V4W3Mn (space group P4/mmm), (110) surface, 6.4 Å film by hybrid DFT (HSE06) -> calculated energy gap 0.0 eV
half-Heusler GdPdBi(110) surface, 11.8 Å slab by DFT (r2SCAN) -> calculated energy gap 0.0 eV [observed: bulk GdPdBi (F-43m): band gap 0.07 eV (polycrystal, thermal activation of resistivity above room temperature)]
tetragonal Cs₂GaH₄Cl (space group P4/mmm, No. 123) by hybrid DFT (HSE06) -> calculated energy gap 1.6 eV
monoclinic Li₂PtO₃ (space group C2/m, No. 12) by OFR2 -> calculated energy gap 2.0 eV [observed: band gap 2.3 eV (UV-visible reflectance)]
cubic AlS (space group Fm-3m, No. 225) by DFT (r2SCAN) -> calculated energy gap 0.0 eV
tetragonal BeOsSi (space group I4mm, No. 107) by HSE03 -> calculated energy gap 1.0 eV
monoclinic Pb₃STeSe (space group C2, No. 5) by GW (G0W0 from r2SCAN) -> calculated energy gap 0.7 eV
tetragonal MgSc₂Co (space group P4/mmm, No. 123) by hybrid DFT (HSE06) -> calculated energy gap 0.0 eV